Computed values

fluorite-type uranium dinitride by DFT-PBEsol -> polycrystalline longitudinal elastic wave velocity v_l 5.830 km s⁻¹, S-wave velocity of the polycrystalline material 2.974 km s⁻¹, Debye characteristic temperature from elastic data 434.7 K
Cd5ZnS4Te2 in P3m1, neutral S vacancy (site 1 of 4), 36-atom cell by DFT-r2SCAN -> average outward relaxation of the first-neighbor shell around the defect -0.353 Å, displacement d_max of the most displaced host atom 0.767 Å
Ti8In in I4/mmm, (001) surface, film thickness 3.9 Å by DFT-HSE06 (remark: doubtful: it includes the strain energy of another functional's geometry) -> surface formation energy 1.69 J/m2
orpiment (As2S3) in P21/c, Sb substituting for S (site 1 of 3), 1 in 24 by HSE06+D3(BJ) -> calculated energy separation between the highest filled and lowest empty states 1.095 eV, net magnetic moment of the simulation cell (spin only) 1 μB, largest on-site spin moment 0.501 μB
Nb3W3Mo in Cm, Bi_W (site 1 of 3), 1 out of 12 by DFT-HSE06 -> average DOS within approximately ±0.4 eV of the Fermi level 0.540 states/eV per atom
Ti3Nb2 in I4/mmm by DFT-HSE06 -> average DOS within approximately ±0.2 eV of the Fermi level 1.194 states/eV per atom
Cu2HgGeS3Se in Cm, (010) surface, film thickness 11.7 Å by r²SCAN+SOC (remark: doubtful: it includes the strain energy of another functional's geometry) -> surface formation energy 0.50 J/m2
Ti7VCN7 in R3m by PET-MAD-S 1.6 (machine-learned potential) -> Hill shear modulus 158.2 GPa, VRH-averaged elastic modulus E 394.9 GPa, elastic tensor component C11 460.6 GPa, elastic tensor component C12 149.4 GPa, elastic tensor component C13 175.2 GPa, elastic tensor component C33 430.4 GPa
B4PAsSb2 in Pmm2, N_As, 1 out of 8 by DFT-HSE06 -> calculated largest E_g near the Fermi energy 0.842 eV, calculated energy separation between the highest filled and lowest empty states 0.842 eV
lutetium oxyselenide (Lu2O2Se) in P63/mmc, (11-20) surface, film thickness 5.6 Å by SCAN+rVV10 (remark: doubtful: it includes the strain energy of another functional's geometry) -> surface formation energy 1.35 J/m2
Mg2Ga10B3N3P12 in P1, near pair by DFT-HSE06 -> calculated largest E_g near the Fermi energy 0.759 eV, calculated energy separation between the highest filled and lowest empty states 0.000 eV, largest on-site spin moment 0.000 μB
SrCaCl4 in Cmmm by DFT-r2SCAN -> cell volume per atom 31.0 Å³/atom
HfCoAl in P31m, neutral Hf-on-Co antisite (9-fold site), 27-atom cell, from the pure elements by DFT-HSE06 (remark: doubtful: it includes the strain energy of another functional's geometry) -> E_f 2.78 eV
Zr3HfO8 in Pmm2, neutral O vacancy (site 2 of 6), 24-atom cell, from the pure elements by WC (remark: doubtful: it includes the strain energy of another functional's geometry) -> E_f 6.26 eV
Hf2TiGeO8 in P2/m, Nb_Hf, 1 out of 4 by r²SCAN+D3(BJ) -> energy of substitution 2.91 eV
Ca3SiO in Imma by HSEsol -> calculated largest E_g near the Fermi energy 0.458 eV, calculated energy separation between the highest filled and lowest empty states 0.458 eV [experiment: band gap 0.87 eV (powder, diffuse reflectance)]
anatase titanium(IV) oxide in I41/amd, Pd_Ti, Pd doping level: 25% by DFT-HSE06 -> lattice parameter along the a axis 3.816 Å, unit-cell edge length c 9.381 Å, average distance from the dopant site to its 6 nearest neighbors 1.971 Å, atomic volume change ΔΩ/Ω_0 0.772 %
SrPbSe2 in R-3m by SevenNet-0 (machine-learned potential) -> heat of formation -1.32 eV per atom
GeSi3C in Cm, V_Ge (q = 0) (next to 3 C and 1 Si), 40-site supercell, all Δμ = 0 relative to the elemental phases by DFT (LDA) (remark: doubtful: it includes the strain energy of another functional's geometry) -> E_f 3.43 eV
Hf2PtS4Se2 in P3m1, As_Se (next to 3 Hf), As doping level: 12.5% by r²SCAN+D3(BJ) (remark: doubtful: the moment doesn't fit the electron count, so bands are partly filled on this k-mesh) -> net magnetic moment of the simulation cell (spin only) 0.743 μB, largest on-site spin moment 0.201 μB
Ba2CdP2 in Cmc21, (100) surface, film thickness 8.9 Å by DFT-HSE06 -> electron affinity (EA) 2.36 eV
TiAu2 in I4/mmm, (101) surface, 12.7 Å film by DFT-HSE06 -> average DOS within approximately ±0.2 eV of the Fermi level 0.340 states/eV per atom, near-E_F spin polarization 14.12 %, largest on-site spin moment 1.166 μB
SnGe3 in Pmm2, neutral Sn vacancy, 32-atom cell, Sn-rich by DFT-PBEsol -> E_f 1.80 eV
ScTa2Ru in Immm, (010) surface, film thickness 4.5 Å by DFT-r2SCAN -> surface formation energy 2.07 J/m2
Al2PSb in I-42d, (110) surface, film thickness 8.2 Å by HSE12 (remark: doubtful: it includes the strain energy of another functional's geometry) -> surface formation energy 0.78 J/m2
GeAsSe in C2/m, ultrathin sheet, 3 layers thick by r²SCAN+D3(BJ) -> calculated direct band gap 0.858 eV
MgScNiCu in F-43m, (110) surface, film thickness 6.6 Å by DFT (LDA) -> average DOS within approximately ±0.2 eV of the Fermi level 0.736 states/eV per atom
In3Ga5Se5S3 in P3m1, S_Se (q = 0) (site 2 of 5), 64-site supercell, all Δμ = 0 relative to the elemental phases by r²SCAN+D3(BJ) -> E_f -0.23 eV
Sn3Ge12Si in P3m1, F_i (q = 0), 48-site supercell, all Δμ = 0 relative to the elemental phases by SevenNet-0 (machine-learned potential) -> E_f -2.39 eV
Ti5In2Sn in I4/mmm by SevenNet-0 (machine-learned potential) -> cell volume per atom 18.7 Å³/atom
Bi2S2Se in R-3m, ultrathin sheet, 2 layers thick by HSE06+D3 -> electron affinity (EA) 5.14 eV
Mg3Zn2In in P4/mmm, (110) surface, 4.6 Å film by PBEsol+D3 -> E_vac − E_F 3.94 eV